First-principles data

Measurements on Pd3Hf (P63/mmc) find a volume of 15.57 Å³/atom (diffraction). D024 Pd$_3$Hf in P6$_3$/mmc, no. 194 was studied in SCAN, where its mean atomic volume equals 15.5 Å^3/atom.